DFT results

When BaSrZr<sub>2</sub>O<sub>6</sub> in #63 (under biaxial strain of +0.8% in the (001) plane) is calculated with PBEsol, the calculated direct band gap is 3.382 eV.
When WSbF in P-6m2 is calculated with rev-vdW-DF2, the formation enthalpy is -0.1 eV atom⁻¹.
When Al<sub>3</sub>P<sub>2</sub>As in #156 (-1.2% [0001] uniaxial strain) is calculated with PBE, the lattice parameter a is 3.955 angstrom, the unit cell dimension c is 9.551 angstrom, the theoretical density is 2.796 g/cc, the average nearest-neighbor distance is 2.388 angstrom, the distance from phosphorus to the closest atom in its first coordination shell is 2.371 angstrom and the maximum first-shell P–neighbour separation r<sub>max</sub> is 2.403 angstrom.
We ran PBE on G-phase Nb<sub>6</sub>Ni<sub>16</sub>Si<sub>7</sub> and found that its lattice parameter a is 11.26 angstrom. Measurements on it find a = 11.249 Å (Th6Mn23 type (G phase)).
We ran PBEsol on zinc-blende GaSb in F-43m (on the lattice of GaBi) (remark: without LO-TO splitting) and found that its highest-frequency Γ mode without LO–TO splitting is 191 cm^-1. In the lab, GaSb (F-43m) shows a highest zone-centre phonon of 226 cm⁻¹ (by Raman scattering, on a bulk sample).
When MgBi<sub>2</sub>TiO<sub>6</sub> in #146 (under biaxial strain of +0.8% in the (0001) plane) is calculated with LDA, the atomic volume is 12 Å^3/atom.
When Ni<sub>4</sub>N in #166 is calculated with SevenNet-0 (machine-learned potential), the incompressibility is 277 GPa.
When GaAl<sub>6</sub>P<sub>7</sub> in #160 is calculated with PBEsol, the lattice parameter a is 3.866 angstrom, the unit cell dimension c is 66.26 angstrom, the theoretical density is 2.605 g/cc, the average nearest-neighbor distance is 2.366 angstrom, the distance from phosphorus to the closest atom in its first coordination shell is 2.360 angstrom and the maximum first-shell P–neighbour separation r<sub>max</sub> is 2.370 angstrom.
When MoC<sub>2</sub> in #180 is calculated with WC, the density of electronic states g(E) within roughly 0.2 eV on either side of the Fermi level is 0.342 states/eV per atom.
We ran SevenNet-0 (machine-learned potential) on alpha-GeTe in #160 (under biaxial strain of -1% in the (11-20) plane) and found that its elastic strain energy is 1.002 meV per atom and its direction-averaged in-plane stress σ<sub>ip</sub> (positive for tension) is -0.582 GPa.
We ran PBEsol on C15 HfW2 in Fd-3m and found that its lattice parameter a is 7.542 angstrom, its theoretical density is 16.91 g/cc and its average nearest-neighbor distance is 2.820 angstrom. Measurements on it find a = 7.571 Å (diffraction) and a density of 17.03 g/cm³ (Cu2Mg type).
When a freestanding sheet of ZnO is calculated with HSE06@PBE, the calculated E<sub>g</sub> is 2.5 eV.
When stishovite (SiO<sub>2</sub>) in #136 is calculated with PBE, the atomic volume is 8 Å^3/atom. When it is measured, the volume is 7.79 Å³/atom (diffraction).
We ran PBE on Y<sub>3</sub>Cr<sub>13</sub>B<sub>2</sub> in #191 and found that its formation enthalpy is 0.1 eV atom⁻¹.
When Mn<sub>3</sub>Co<sub>3</sub>Ni<sub>4</sub> in #99 is calculated with PBE, the formation enthalpy is 0.0 eV atom⁻¹.
We ran PBE on HfWCN in #160 and found that its lattice parameter a is 3.168 angstrom, its unit cell dimension c is 15.50 angstrom, its theoretical density is 14.36 g/cc and its average nearest-neighbor distance is 2.208 angstrom.
We ran MACE-MPA-0 (machine-learned potential) on Li<sub>2</sub>CdSnPb<sub>2</sub> in #160 and found that its incompressibility is 29 GPa.
We ran PBEsol on Ti<sub>4</sub>CN<sub>3</sub> in #123 (remark: doubtful: it includes the strain energy of another functional's geometry) and found that its formation enthalpy is -1.7 eV atom⁻¹.
We ran PET-MAD-S 1.6 (machine-learned potential) on PbZnS2 in P3m1 (remark: without LO-TO splitting) and found that its highest-frequency Γ mode without LO–TO splitting is 299 cm^-1.
When a freestanding sheet of NbSnSe<sub>4</sub> is calculated with PBE, the calculated E<sub>g</sub> is 0.0 eV.
We ran PBEsol on Ga<sub>2</sub>PAs in #156 (P3m1 configuration, 33% heteroatomic pairs) and found that its atomic volume is 21 Å^3/atom.
When Mo<sub>3</sub>WS<sub>8</sub> in #187 is calculated with r2SCAN, the calculated direct band gap is 1.698 eV.
When CdRhGe₃ in I4mm is calculated with PBEsol, the calculated E<sub>g</sub> is 0.0 eV.
We ran PBEsol on InN (under biaxial strain of +1% in the (0001) plane) and found that its ε<sub>zz</sub> (z normal to the (0001) plane) is -0.822 %.